Calculated properties

## zinc-blende CoN
HISS results
remark: without LO-TO splitting
highest-frequency Γ mode without LO–TO splitting: 702 cm-1

## Hg2ZnSeTe2 in Imm2, at 6 GPa
r2SCAN meta-GGA results
remark: without LO-TO splitting
highest-frequency Γ mode without LO–TO splitting: 217 cm-1

## LaCuAl2Ga in I4mm
MACE-MPA-0 (machine-learned potential) results
remark: without LO-TO splitting
highest-frequency Γ mode without LO–TO splitting: 278 cm-1

## Sr2TaNO3 in Cmcm, -3.6% biaxial strain in the (010) plane
r2SCAN meta-GGA results
remark: without LO-TO splitting
highest-frequency Γ mode without LO–TO splitting: 1023 cm-1

## Pb3SeTe2 in P-3m1
r2SCAN meta-GGA results
remark: without LO-TO splitting
highest-frequency Γ mode without LO–TO splitting: 131 cm-1

## ScRhNiLi in F-43m, on the lattice of ScRhNiZn
PET-OMat-S (machine-learned potential) results
remark: without LO-TO splitting
highest-frequency Γ mode without LO–TO splitting: 395 cm-1

## Na2RhO2F in P-3m1
optB88-vdW results
remark: without LO-TO splitting
highest-frequency Γ mode without LO–TO splitting: 508 cm-1

## BaZnOS in P3m1
DFT (PBEsol) results
remark: without LO-TO splitting
highest-frequency Γ mode without LO–TO splitting: 530 cm-1

## full-Heusler VRu2Si, at 2.5 GPa
r2SCAN meta-GGA results
remark: not the ground state; without LO-TO splitting
highest-frequency Γ mode without LO–TO splitting: 306 cm-1

## Na2CaSnSTe3 in Cm
r2SCAN meta-GGA results
remark: without LO-TO splitting
highest-frequency Γ mode without LO–TO splitting: 315 cm-1

## Cs2SnCl3Br in I4mm
SevenNet-0 (machine-learned potential) results
remark: without LO-TO splitting
highest-frequency Γ mode without LO–TO splitting: 152 cm-1

## Ni2In2Ge in P-3m1
DFT (PBEsol) results
remark: without LO-TO splitting
highest-frequency Γ mode without LO–TO splitting: 205 cm-1

## ottemannite (Sn2S3)
PBEsol0 results
remark: without LO-TO splitting
highest-frequency Γ mode without LO–TO splitting: 334 cm-1

## BeZn3Se3Te in Pmm2
DFT (PBEsol) results
remark: without LO-TO splitting
highest-frequency Γ mode without LO–TO splitting: 485 cm-1

## Sc3Co in P63/mmc
DFT (PBEsol) results
remark: without LO-TO splitting
highest-frequency Γ mode without LO–TO splitting: 275 cm-1

## Pb4SnSe5 in C2/m
r2SCAN meta-GGA results
remark: without LO-TO splitting
highest-frequency Γ mode without LO–TO splitting: 136 cm-1
experimental value: Pb0.8Sn0.2Se (alloy, Fm-3m): highest zone-centre phonon = 49 cm⁻¹ (film, 300 K, infrared reflectance)

## La2TiInO6 in R-3
r2SCAN meta-GGA results
remark: without LO-TO splitting
highest-frequency Γ mode without LO–TO splitting: 675 cm-1

## ZrTiTa4Mo6 in C2/m, at 5 GPa
PET-OMat-S (machine-learned potential) results
remark: without LO-TO splitting
highest-frequency Γ mode without LO–TO splitting: 254 cm-1

## Ca2CdWO6 in R3
DFT (PBEsol) results
remark: without LO-TO splitting
highest-frequency Γ mode without LO–TO splitting: 788 cm-1

## Y4CuZn in P4/mmm
r2SCAN meta-GGA results
remark: without LO-TO splitting
highest-frequency Γ mode without LO–TO splitting: 146 cm-1

## Cu3Au-type MnPt3
HSE06 hybrid DFT results
remark: without LO-TO splitting
highest-frequency Γ mode without LO–TO splitting: 213 cm-1

## wurtzite GaP in P63mc, -1.5% biaxial strain in the (11-20) plane
DFT (PBEsol) results
remark: without LO-TO splitting
highest-frequency Γ mode without LO–TO splitting: 382 cm-1
experimental value: unstrained GaP (F-43m): highest zone-centre phonon = 364.8 cm⁻¹ (far-infrared ellipsometry)

## NbPd2 in Immm, at 2 GPa
HSE06 hybrid DFT results
remark: without LO-TO splitting
highest-frequency Γ mode without LO–TO splitting: 203 cm-1

## NiAs-type TiSe in P63/mmc, -1% biaxial strain in the (11-20) plane
PET-MAD-S 1.6 (machine-learned potential) results
remark: without LO-TO splitting
highest-frequency Γ mode without LO–TO splitting: 285 cm-1

## Ca2Au2PSb in P3m1, at 4 GPa
r2SCAN meta-GGA results
remark: without LO-TO splitting
highest-frequency Γ mode without LO–TO splitting: 229 cm-1

## CdPtNiZn in I-4m2
PET-OMat-S (machine-learned potential) results
remark: without LO-TO splitting
highest-frequency Γ mode without LO–TO splitting: 198 cm-1

## RbAgZrF6 in P312
DFT (PBEsol) results
remark: without LO-TO splitting
highest-frequency Γ mode without LO–TO splitting: 556 cm-1

## Ba2AsPS6 in R3, on the lattice of Ca2AsPS6
r2SCAN+D3(BJ) results
remark: without LO-TO splitting
highest-frequency Γ mode without LO–TO splitting: 638 cm-1

## SrHfAs2O8 in P-3m1
DFT (PBEsol) results
remark: without LO-TO splitting
highest-frequency Γ mode without LO–TO splitting: 975 cm-1

## Ag2In2SeS3 in C2, +1% biaxial strain in the (001) plane
SevenNet-l3i5 (machine-learned potential) results
remark: without LO-TO splitting
highest-frequency Γ mode without LO–TO splitting: 284 cm-1

## tetragonal scheelite BiVO4, +1% uniaxial strain along [001]
r2SCAN meta-GGA results
remark: without LO-TO splitting
highest-frequency Γ mode without LO–TO splitting: 825 cm-1
experimental value: unstrained BiVO4 (monoclinic fergusonite-type (scheelite-derived), C2/c): highest zone-centre phonon = 830 cm⁻¹ (single crystal, 300 K, Raman spectroscopy)

## MgLa2 in Cmcm
DFT (PBEsol) results
remark: without LO-TO splitting
highest-frequency Γ mode without LO–TO splitting: 194 cm-1